Calculated properties

We ran r2SCAN meta-GGA on Re4Al3 (001) (space group No. 129) and found that its γ_surf is 1.81 J/m^2.

We ran r2SCAN+rVV10 on InMoTe3 (space group No. 6) and found that its volumetric mass density is 6.12 g/cm3, its formation energy ΔEcp relative to the most competing phases is 82 meV/atom and its E_coh is 3.51 eV atom⁻¹.

When Ca2CoMnN2 (space group P42/mnm) is calculated with r2SCAN meta-GGA, the formation enthalpy is -0.74 eV atom⁻¹.

We ran r2SCAN meta-GGA on Mg3Ta6O11 (space group No. 164) (temperature: 300) and found that its r2SCAN-BTE phonon thermal conductivity at room temperature, maximised over all directions is 18.68 W/(m·K), its κL (avg., isotopically pure, 300 K, r2SCAN-BTE) is 17.09 W/(m·K), its relative weight of four-phonon processes in the scattering of heat-conducting phonons at room temperature (r2SCAN Boltzmann transport) is 1.6 %, its phonon mean free path at 50% cumulative lattice thermal conductivity at room temperature (BTE, r2SCAN) is 137.3 nm, its lattice thermal conductivity along the a axis at room temperature from the Boltzmann transport equation with r2SCAN is 18.68 W/(m·K) and its phonon thermal conductivity along b at room temperature from r²SCAN Boltzmann transport calculations is 18.68 W/(m·K).

We ran r2SCAN+U on Ba3WO6 (space group No. 14) (temperature: 300) and found that its κph ∥ c (300 K, BTE, r2SCAN with Hubbard U) is 0.73 W/(m·K).

When Cs2SnGe (space group I-4c2) is calculated with r2SCAN meta-GGA, the formation enthalpy is -0.35 eV atom⁻¹.

When RbAu5 (space group No. 191) is calculated with r2SCAN meta-GGA, the bulk resistivity at room temperature is 13.7 μΩ cm.

We ran HSE06 hybrid DFT on Ti3Po2O10 (space group No. 60) (remark: without LO-TO splitting) and found that its ω_max(Γ) is 874 1/cm.

We ran r2SCAN meta-GGA on Ba2AgF8 (space group No. 71) and found that its compression modulus is 48 GPa.

We ran r2SCAN+rVV10 on Sn3As2Te (space group No. 164) and found that its compression modulus is 64 GPa.

We ran r2SCAN+rVV10 on tetragonal TlSe and found that its compression modulus is 31 GPa. Experiment gives it a bulk modulus of 26.8 GPa (TlSe type (TlSe I), polycrystal, 298 K, high-pressure X-ray diffraction).

We ran HSE06 hybrid DFT on BeBON (space group No. 160) and found that its computed band gap Eg is 6.48 eV.

When ordered HgAs1.5P0.5 (space group No. 4) is calculated with r2SCAN meta-GGA, the net spin moment is 0.00 Bohr magnetons per atom.

When LiCuO2 (space group No. 12) is calculated with r2SCAN+U, the volumetric mass density is 4.59 g/cm3 and the formation energy ΔEcp relative to the most competing phases is 17 meV/atom.

We ran HSE06 hybrid DFT on Be2SiS4 (space group No. 121) and found that its computed minimum vertical gap between the valence and conduction bands is 3.82 eV, its volumetric mass density is 2.43 g/cm3 and its formation energy ΔEcp relative to the most competing phases is 61 meV/atom.

We ran r2SCAN0 on Rb3Ba2WReSiO12 (space group No. 2) and found that its net spin moment is 0.00 Bohr magnetons per atom.

When Ba3Lu4O9 (space group No. 155) is calculated with an independent-particle absorption spectrum (r2SCAN, shifted to HSE06's gap), the computed optical absorption edge minus bandgap is 0.09 eV, the refractive-index anisotropy at 589 nm is 0.041 and the refractive index at 589 nm is 2.00.

We ran r2SCAN+D4 on PtAu4H (space group No. 164) and found that its formation enthalpy is 0.02 eV atom⁻¹.

We ran r2SCAN+rVV10 on Cs5RbIn2Bi2As2 (space group C2/m) and found that its compression modulus is 10 GPa.

We ran r2SCAN meta-GGA on Mg2PdCu3 (space group No. 194) and found that its compression modulus is 110 GPa.

We ran HSE06+D3 on ordered Sn0.5Ge0.5Te0.5S0.5 (space group No. 160) and found that its computed band gap Eg is 0.63 eV.

We ran a learned potential, on a structure that the potential relaxed and DFT didn't on V2ReC (space group R-3m) and found that its volume after relaxation with a machine-learning interatomic potential instead of DFT is 11.60 Å³/atom, its formation energy from a machine-learning potential on its own relaxed structure without DFT relaxation is -0.354 eV atom⁻¹ and its energy relative to competing phases from a machine-learning potential, on a geometry optimized with the potential but not with DFT is 116 meV/atom.

We ran HSE06 hybrid DFT on CuNb3O8 (space group No. 14) and found that its computed minimum vertical gap between the valence and conduction bands is 1.86 eV. Experimentally, it has a smallest direct gap of 1.45 eV (powder, optical absorption edge).

We ran r2SCAN+U on Nb3V3O8 (space group P2/m) and found that its compression modulus is 170 GPa.

We ran r2SCAN+rVV10 on HgCdZn2S4 (space group I-42m) and found that its shear modulus is 22 GPa and its Young's modulus is 61 GPa.

We ran r2SCAN meta-GGA on Mg3Al13O2 (space group No. 99) and found that its V/N is 15.0 Å³/atom.

We ran r2SCAN meta-GGA on the (100) surface of Mg6GaO8 (space group Fm-3m) and found that its γ_surf is 0.99 J/m^2.

We ran linear response in r2SCAN on ordered Zr0.5Ti0.5N (space group No. 166) and found that its r2SCAN electron-phonon coupling strength is 0.81.

We ran r2SCAN, for the best-conducting or the mean polarisation on 1T-TaS2 (space group No. 164) and found that its threshold energy for interband transitions to give ε″ = 1 (most conductive or averaged polarisation) is 0.57 eV.

We ran r2SCAN meta-GGA on LuY6SbSe7 (space group No. 216) and found that its hyperbolic bandwidth is 0.00 eV, its CIELAB chroma is 21, its perceptual lightness L* is 39, its colour coordinate a* is 10, its CIELAB b* is -19 and its minimum plasma frequency over polarization directions is 3.68 eV.

When Ti2MnNi3Sb3 (space group Imm2) is calculated with r2SCAN meta-GGA, the volumetric mass density is 7.41 g/cm3, the formation energy ΔEcp relative to the most competing phases is 11 meV/atom, the E_coh is 4.34 eV atom⁻¹ and the N(EF) is 0.54 per eV per atom.

We ran r2SCAN meta-GGA on BiAlTeO6 (space group No. 163) and found that its shear modulus is 78 GPa and its Young's modulus is 200 GPa.